Ag2SeO3 (P21/c): theory against experiment

Formation energy. Calculations give -0.561 eV/atom with DFT-r2SCAN, -0.55 eV/atom with the learned potential PET-MAD, at its own relaxed structure and not DFT's, -0.593 eV/atom with r²SCAN+rVV10 and -0.488 eV/atom with DFT-HSE06. Experiment gives -365.26 kJ/mol, or -0.63094 eV/atom (formation enthalpy) and -365 kJ/mol, or -0.631 eV per atom (formation enthalpy).

Volume. Calculations give 14.53 Å³/atom with DFT-r2SCAN, 14.06 Å³/atom with r²SCAN+rVV10, 14.62 Å³/atom with the learned potential PET-MAD, at its own relaxed structure and not DFT's and 15.48 Å³/atom with DFT-HSE06. Experiment gives 14.53 Å³/atom (diffraction).

Band gap. Calculations give 4.50 eV with DD-RSH-CAM with spin-orbit coupling, 2.17 eV with r²SCAN+rVV10, 2.21 eV with DFT-r2SCAN and 3.35 eV with DFT-HSE06. Experiment gives 3.72 eV (powder, diffuse reflectance).